DFT results

formula	symmetry	system	experimental value	method	remark	result
ScInO3	R32	-	-	DFT (PBEsol)	-	cell volume per atom 12.2 Å³ per atom
wurtzite AlSb	P63mc	-	-	DFT (PBEsol)	-	stiffness matrix element C33 110.0 GPa; stiffness matrix element C44 22.56 GPa
HfNbTi2O8	Pmmm	under 8 GPa	-	DFT (PBEsol)	-	calculated E_g 0.00 eV
Sn2Ge2Se5S3	-	ultrathin sheet, ε_biax = -1.2% in plane	-	GLLB-SC	-	calculated E_g 0.78 eV
Cu2PbO2	C2/c	-	-	vdW-DF2	doubtful	hole effective mass (harmonic mean over directions) 1.712 m0
Ba2Sn3	Immm	-	-	DFT (PBEsol)	-	E_f -0.62 eV atom⁻¹
PbSrHf2O6	P4/mmm	-	-	DFT (PBEsol)	-	density 8.883 g/cm^3; mean nearest-neighbour distance 2.226 Å; lattice parameter a 4.119 Å; length of lattice vector c 8.241 Å; average of the 12 shortest interatomic distances from the Pb site 2.935 Å
CaH2O2	-	sheet, +1.5% biaxial strain in its plane	-	DFT (PBE)	-	lowest zone-center optical phonon frequency (negative if imaginary) 226.4 cm^-1
Mg2TiGeO6	R3	(0001) biaxial strain, ε = +0.5%	-	rigid-ion Morse (force field)	-	energy difference ΔE with respect to the unstrained lattice 0.676 meV atom⁻¹; mean in-plane stress σ_∥ (positive = tensile) 2.125 GPa
Ga3Al2Sb5	R3m	-	-	DFT (PBEsol)	-	cell volume per atom 28.8 Å³ per atom
HfZrS4	P1	-	-	r²SCAN+rVV10	doubtful: it includes the strain energy of another functional's geometry	energy measured from that of the C2/m ordering with an unlike-pair fraction of 33% 0.200 meV atom⁻¹
MgZnO2	P3m1	(0001) biaxial strain, ε = -1.5%	Mg0.5Zn0.5O (alloy): band gap 4.5 eV (film, metastable solid solution)	GW (G0W0 from PBE)	-	calculated E_g 3.59 eV
BaCaTi2O6	Imm2	+1% biaxial strain in the (001) plane	-	DFT (PBEsol)	-	electron effective mass 1.47 m0
VTiCN	P4/mmm	ε = +2% along [001], all other strain components zero	-	PET-OMAD-S (machine-learned potential)	-	energy difference ΔE with respect to the unstrained lattice 6.561 meV atom⁻¹; σ (uniaxial, tension positive) 11.02 GPa
half-Heusler LuNiBi	F-43m	-	-	MACE-MPA-0+D3(BJ) (machine-learned potential)	-	lowest zone-center optical phonon frequency (negative if imaginary) 135.9 cm^-1
alpha-Al	-	-	band gap 0 eV (a metal, no gap)	PBEsol+D3	-	calculated E_g 0.00 eV
Tl3I2Br	P-6m2	-	-	DFT (PBE)	-	cell volume per atom 42.9 Å³ per atom
MgLa2O4	I4/mmm	(001) biaxial strain, ε = -0.8%	-	HSE06@PBE	-	calculated E_g 4.14 eV
HgZnAl6	P4/mmm	-	-	r2SCAN meta-GGA	-	D(E) averaged from about 0.2 eV below to about 0.2 eV above E_F 0.336 states/eV per atom
NbVN2	P-6	-3% biaxial strain in the (0001) plane	-	DFT (PBEsol)	-	lattice parameter a 4.761 Å; length of lattice vector c 5.555 Å; density 7.852 g/cm^3; mean nearest-neighbour distance 2.080 Å; shortest Nb nearest-neighbour distance 2.123 Å; maximum distance from Nb to its first-shell neighbors 2.168 Å
LiAlO2	Pna21	-	-	r2SCAN meta-GGA	-	calculated E_g 5.90 eV
SnSi11	C222	at 12 GPa	-	DFT (PBEsol)	-	D(E) averaged from about 0.4 eV below to about 0.4 eV above E_F 0.348 states/eV per atom
Cu2CdGeO4	P-3m1	-	-	DFT (PBE)	-	cell volume per atom 13.8 Å³ per atom
beta-Si3N4	P63/m	P63 before optimization	volume 10.40 Å³/atom (295 K, diffraction)	SevenNet-0 (machine-learned potential)	-	cell volume per atom 10.6 Å³ per atom